Simulation summary

compound, symmetry, case, theory, remark, result, expt.
Sn2BiTaO6, R-3, -, r²SCAN, -, density 8.148 g/cm³; mean distance to the nearest neighbour 2.103 Å; lattice constant a 6.224 Å; lattice constant c 13.18 Å; mean distance from the Sn site to its 6 nearest neighbours 2.448 Å, -
W3MoO12, P4, -1% uniaxial strain along [001], PBE, -, volume 14.1 Å³ per atom, -
cubic Cs3Sb, Fm-3m, +1.2% uniaxial strain parallel to [110], HSE06@PBE, -, calculated smallest direct gap 1.793 eV, "unstrained Cs3Sb (alloy, Fd-3m): band gap 1.6 eV (300 K)"
TiPtSTe3, -, "ultrathin sheet, biaxial strain ε∥ = +0.75%", PET-OMat-S (machine-learned potential), -, "energy relative to the unstrained cell 0.814 meV/atom; mean in-plane stress, positive in tension 0.438 N/m", -
BaAl2SnO6, R32, -, rigid-ion Morse (force field), -, volume 11.1 Å³ per atom, -
CdI2-type SnSe2, -, +2% biaxial (0001) strain at constant perpendicular cell length, vdW-DF, -, calculated band gap 0.25 eV, unstrained SnSe2 (P-3m1): band gap 1.0 eV
Sb4Se3Te3, -, "ultrathin sheet, biaxial strain ε∥ = +4.5%", r²SCAN, -, mean distance to the nearest neighbour 2.813 Å; height between the outermost atoms 7.006 Å; shortest distance from Te to its first shell of neighbours 2.864 Å; longest distance from Te to its first shell of neighbours 3.360 Å, -
TiAl, P-6m2, +1.6% biaxial (11-20) strain at constant perpendicular cell length, EAM (force field), without LO-TO splitting, highest zone-center phonon 256 cm⁻¹, -
tetragonal WSi2, -, -, PW91, without LO-TO splitting, highest zone-center phonon 430 cm⁻¹, "WSi2 (I4/mmm): highest zone-centre phonon 450 cm⁻¹ (film, Raman scattering)"
K2TaNbO6, R3m, -, PBE, -, volume 13.2 Å³ per atom, -
AlCu, P-6m2, "+2.4% biaxial strain in the (0001) plane, other dimensions held", LDA, -, lowest optical phonon at the zone centre (negative if imaginary) 176.0 cm⁻¹, -
Cu4In3AlO8, P2/m, -0.5% uniaxial strain parallel to [001], r²SCAN, -, lattice constant a 5.567 Å; lattice constant b 3.188 Å; lattice constant c 11.61 Å; density 6.135 g/cm³; mean distance to the nearest neighbour 1.903 Å; shortest distance from Cu to its first shell of neighbours 1.833 Å, -
SiS2, P63/mmc, -, PBE+D3, doubtful: it includes the strain energy of another functional's geometry, formation energy -0.20 eV per atom, SiS2 (Ibam): formation enthalpy -250.6 kJ/mol (298 K)
ScGe2SbS5, P3m1, -, LDA, doubtful: it includes the strain energy of another functional's geometry, formation energy -0.77 eV per atom, -
PbGe2S3, P-3m1, -, PET-MAD-S 1.6 (machine-learned potential), -, lowest optical phonon at the zone centre (negative if imaginary) -106.5 cm⁻¹, -
PbSiGe2, P-4m2, -, PET-OMAD-S (machine-learned potential), -, bulk modulus 54 GPa, -
HfSnSi2O8, I-4m2, -, LDA, doubtful: it includes the strain energy of another functional's geometry, formation energy -2.96 eV per atom, -
Si2CGe, P-4m2, ε_biax = +2% in the (001) plane, PET-OMat-S (machine-learned potential), -, volume 15.7 Å³ per atom, -
SrYFe4O7, C2, -, PBE+U, -, volume 13.9 Å³ per atom, -
Ba2OS, P3m1, -, PBE, doubtful, hole mass (harmonic mean over directions) 2.901 m_e, -
LaYO3, C2/m, ε_biax = -1% in the (001) plane, PW91, -, electron effective mass 1.39 electron masses, -
ZrHf3O8, Immm, -, PBEsol, -, formation energy -3.60 eV per atom, -
shandite-type Ni3Sn2S2, R-3m, -, PBE, -, density of states within about 0.2 eV of the Fermi level 0.530 states/eV per atom, -
InBN2, R-3m, -, r²SCAN, -, electron effective mass 0.72 electron masses, -